DFT results

At the PBE level, bismuth monoiodide (BiI) in Fm-3m shows a density of states within about 0.2 eV of the Fermi energy of 0.850 states/eV per atom and an average Fermi velocity of 10.13 10⁵ m/s.

According to PBEsol, Al3P2As in P3m1 has a hole eff. mass (directional harmonic avg.) of 0.307 m₀, a modulus of rigidity (Hill average) of 43.60 GPa, a modulus of elasticity (Hill average) of 111.0 GPa, a C11 of 148.5 GPa and a C12 of 52.96 GPa.

At the HSE06@PBE level, GaAl2BN4 in Cm shows a calculated E_gap of 4.39 eV.

At the PBE level, β-quartz silicon dioxide shows a speed of sound (shear waves, polycrystal) of 3.541 km s⁻¹ and a Debye temperature from elastic constants of 494.7 K. Experimentally, it has a transverse speed of sound of 4.015 km/s (β-quartz, single crystal, 1000 K, Hill average from single-crystal constants, resonance). Experimentally, SiO2 (alpha-quartz, P3121) has a Debye temperature of 572 K (single crystal, 298 K, from elastic constants).

At the MACE-MPA-0 (machine-learned potential) level, ReNiGe in F-43m shows a compression modulus of 195 GPa.

At the PBEsol level, In2BN3 in Cmc2_1 shows a hole eff. mass (directional harmonic avg.) of 0.790 m₀.

At the GW (G₀W₀@PBE) level, rhombohedral BaTiO3 in R3m (-3% uniaxial strain along [0001]) shows a calculated E_gap of 3.45 eV. Measurements on unstrained BaTiO3 (P4mm) find a band gap of 3.1 eV (powder, diffuse reflectance).

At the LAK level, MoVS4 in P-6m2 (+3% (0001) biaxial strain) shows a calculated E_gap of 0.00 eV.

According to MACE-MPA-0 (machine-learned potential), Sr2HfNbO6 in P4/mmm has a C44 of 63.30 GPa.

According to PET-MAD-S 1.6 (machine-learned potential), epsilon-Ag3Sn (+4.5% (010) biaxial strain) has a cell volume per atom of 19.7 Å3/atom. In experiments on unstrained Ag3Sn (Pmmn), the volume is 18.49 Å³/atom (diffraction).

At the GW (G₀W₀@PBEsol) level, cubic lanthanum aluminum oxide shows a calculated E_g (direct) of 5.078 eV. When LaAlO3 (perovskite, R-3c) is measured, the band gap is 5.6 eV.

According to PET-OMAD-S (machine-learned potential), GaAl2SbAs2 in P3m1 has a min. optical phonon freq. at Γ (imag. as negative) of 51.41 cm⁻¹.

According to LAK, Sc2BiAlO6 in R3 has a calculated E_gap of 3.32 eV.

At the PBE level, 4H-silicon carbide (starting from the P63mc structure) shows a compression modulus of 213 GPa. Experimentally, it has a bulk modulus of 220 GPa (4H, 300 K).

At the PET-OMat-S (machine-learned potential) level, LiAgIn2Te4 in I-4 shows a heat of formation of -0.47 eV/atom.

According to PET-MAD-S 1.6 (machine-learned potential), MnP-type tungsten phosphide in Pnma (under 12 GPa pressure) has a cell volume per atom of 13.8 Å3/atom. In experiments on WP (Pnma) at ambient pressure, the volume is 14.39 Å³/atom (diffraction).

According to HSE06@PBE, tetragonal zirconium oxysulfide in P4/nmm (+1.5% (001) biaxial strain) has a calculated E_g (direct) of 2.000 eV.

At the PET-OMAD-S (machine-learned potential) level, Ag2Cu2Al in R3m (-0.8% (0001) biaxial strain) shows a strain energy E_s of 0.961 meV atom⁻¹ and an average in-plane stress (tensile positive) of -1.377 GPa.

At the PBEsol level, PtNiGeSi in Pmn2_1 (-1.6% uniaxial deformation along [001]) shows a maximum first-shell Ge–neighbour separation r_max of 2.834 Å and an average transverse strain of 0.547 %.

At the PBEsol level, C-type yttrium(III) oxide (-3% biaxial strain parallel to (001), zero out-of-plane strain) shows a mean NN distance of 2.189 Å, a shortest bond length from Y to its first coordination sphere of 2.183 Å and a maximum first-shell Y–neighbour separation r_max of 2.293 Å.

At the PBE level, HgAs2O6 in P-31m (+1.5% (0001) biaxial strain) shows a strain energy E_s of 5.478 meV atom⁻¹ and an average in-plane stress (tensile positive) of 4.849 GPa.

At the MACE-MPA-0 (machine-learned potential) level, CsCl-type LiHg in Pm-3m (with the lattice vectors of LiIn) (remark: without LO-TO splitting) shows a highest-frequency Γ mode without LO–TO splitting of 226 cm⁻¹.

At the PBE level, Li2Pt7Pd7 in Cm (+0.8% (010) biaxial strain) shows a calculated E_gap of 0.00 eV.

According to PBEsol, copper (Cu) has a compression modulus of 177 GPa. Experimentally, it has a bulk modulus of 131 GPa.